{"compound": "ZrTaN₃", "space_group": "No. 63", "system": "(011) facet", "method": "r2SCAN", "r2SCAN-calculated energy of nondissociative adsorption of CH₄ [eV]": -0.09}
{"compound": "NaSrZnSiC₆", "space_group": "No. 160", "method": "r2SCAN", "volume per atom [Å³ per atom]": 14.4}
{"compound": "HfZrN₂", "space_group": "No. 141", "system": "interstitial H", "method": "r2SCAN", "binding energy of an extra hydrogen atom to the host lattice [eV]": -1.43, "relaxation volume Ω_rel of an interstitial hydrogen atom [Å³]": 3.1, "total magnetic moment of the cell with one extra H atom relative to the pristine cell [μ_B]": 0.00}
{"compound": "Al₂O₂(TeO₃)", "space_group": "No. 2", "method": "r2SCAN", "ion-clamped dielectric constant": 3.70, "lowest zone-center optical phonon frequency [cm-1]": 115, "ω_max(Γ) with LO–TO splitting [cm-1]": 821}
{"compound": "Ag₁₆Mg₇PtSi₈Se₃₂", "space_group": "No. 111", "method": "HSEsol", "calculated electronic band gap Eg with SOC included [eV]": 1.08, "mass per unit volume [g/cm^3]": 5.16, "energy above the convex hull of competing phases [meV/atom]": 55}
{"compound": "CsSr₂LaRu₄Ir₄Si₄As₄", "space_group": "No. 99", "method": "r2SCAN", "elongation of the Wulff shape": 1, "flatness of the Wulff construction": 3.99, "Wulff area ratio A_{hkl}/A_total for the dominant form [%]": 66, "average surface energy γ_avg of the Wulff particle [J m⁻²]": 0.70, "formation energy of a 5 nm nanoparticle [eV per atom]": -0.674, "Wadell sphericity of the Wulff polyhedron": 0.68}
{"compound": "La3GeTe2", "space_group": "Fddd", "method": "r2SCAN+D4", "modulus of rigidity (G) [GPa]": 33, "E [GPa]": 83}
{"compound": "Ba₃O(CO₄)", "space_group": "No. 140", "method": "G0W0 from r2SCAN (with r2SCAN's spin-orbit coupling added)", "calculated spin-orbit-corrected G0W0 minimum direct gap [eV]": 5.92, "calculated G₀W₀+SOC gap difference Eg(direct) − Eg(fundamental) [eV]": 0.00}
{"compound": "Al₁₇P₁₈H₃", "space_group": "No. 160", "method": "r2SCAN", "K0 [GPa]": 80}
{"compound": "Li₁₇Zr₉N₁₈", "space_group": "No. 156", "method": "r2SCAN", "volume per atom [Å³ per atom]": 10.3}
{"compound": "Sc₂Te₃", "space_group": "No. 163", "expt.": "Sc2Te3 (hexagonal): density 5.29 g/cm³ (298 K); Sc2Te3 (phase not stated): cohesive energy 4.38 eV per atom (heats of formation)", "method": "r2SCAN+rVV10", "mass per unit volume [g/cm^3]": 5.24, "cohesive energy [eV per atom]": 4.63}
{"compound": "Ni2CuZn2Si", "space_group": "P4/mmm", "system": "(103) surface, no spin", "method": "PBEsol", "vacuum work function [eV]": 4.92}
{"compound": "Li₂CdSiTe₃Se", "space_group": "No. 8", "method": "HSE06+D3", "calculated VBM–CBM gap [eV]": 2.17}
{"compound": "Sr15PtTi16O48", "space_group": "I4mm", "method": "r2SCAN", "modulus of rigidity (G) [GPa]": 88, "E [GPa]": 221}
{"compound": "TlTa₁₂S₈", "space_group": "No. 5", "method": "r2SCAN", "ΔHf [eV per atom]": -0.81}
{"compound": "θ-CuAl2", "space_group": "I4/mcm", "expt.": "shear modulus 41.4 GPa (4.2 K, ultrasonic pulse-echo), Young's modulus 105 GPa (body-centred tetragonal)", "method": "PBEsol", "modulus of rigidity (G) [GPa]": 44, "E [GPa]": 116}
{"compound": "SbS", "space_group": "No. 15", "method": "r2SCAN+rVV10", "ΔHf [eV per atom]": -0.24}
{"compound": "NaAc3GeTe3", "space_group": "I4132", "method": "r2SCAN+rVV10", "mass per unit volume [g/cm^3]": 6.63, "energy above the convex hull of competing phases [meV/atom]": -6, "cohesive energy [eV per atom]": 4.58}
{"compound": "Mo₂Te₃Se", "space_group": "No. 64", "system": "(001) facet", "method": "r2SCAN+rVV10", "surface energy per unit area [J m⁻²]": 0.19}
{"compound": "Sr₁₁Ge₄N₆", "space_group": "No. 125", "method": "r2SCAN", "ΔHf [eV per atom]": -0.75}
{"compound": "La₂ZnGeO₂", "space_group": "No. 194", "method": "r2SCAN", "ΔHf [eV per atom]": -2.36}
{"compound": "ZnGeI₄", "space_group": "No. 63", "method": "r2SCAN", "modulus of rigidity (G) [GPa]": 11, "E [GPa]": 27}
{"compound": "ReB2-type RuB₂", "space_group": "No. 194", "system": "(101̄0) facet", "method": "r2SCAN", "r2SCAN-calculated energy of nondissociative adsorption of H₂O [eV]": -0.65}
{"compound": "TaNi₆Te₂", "space_group": "No. 107", "system": "(001) facet, no spin", "method": "r2SCAN", "surface energy per unit area [J m⁻²]": 0.36}
{"compound": "Fe₂Pt₃Bi", "space_group": "No. 139", "method": "r2SCAN", "remark": "the magnetic order is undecided", "total magnetic moment per atom [μB/atom]": 0.00}
{"compound": "Sr₂CuPaO₆", "space_group": "No. 14", "system": "neutral O vacancy, O-rich", "method": "r2SCAN", "formation energy E_f [eV]": 2.90}
{"compound": "Ba₂SrGe₂O₇", "space_group": "No. 139", "method": "r2SCAN", "total magnetic moment per atom [μB/atom]": 0.00}
{"compound": "OsPt₂Sb₂As₂Te₂", "space_group": "No. 29", "system": "temperature: 300", "method": "Boltzmann equation in PET-MAD, on a structure that the potential relaxed and DFT didn't", "average phonon broadening relative to mode frequency at 300 K from the BTE with a machine-learning force field [%]": 0.34, "off-diagonal share of the lattice thermal conductivity at 300 K in an MLIP-based BTE calculation [%]": 2.29, "four-phonon scattering fraction for heat-carrying phonons at 300 K (BTE, MLIP) [%]": 2.4, "phonon MFP at 50% of cumulative κL at 300 K from the Boltzmann transport equation with an MLIP [nm]": 87.5}
{"compound": "Pt₂FeIn", "space_group": "No. 123", "method": "r2SCAN", "ΔHf [eV per atom]": -0.36}
{"compound": "MgSb₂Te₄", "space_group": "No. 227", "method": "r2SCAN+rVV10", "total magnetic moment per atom [μB/atom]": 0.00}
{"compound": "Lu₇Zr₈N₁₆", "space_group": "No. 166", "system": "(0001) facet", "method": "r2SCAN", "vacuum work function [eV]": 6.41}
{"compound": "GeTe₂", "space_group": "No. 14", "method": "r2SCAN+rVV10", "modulus of rigidity (G) [GPa]": 9, "E [GPa]": 23}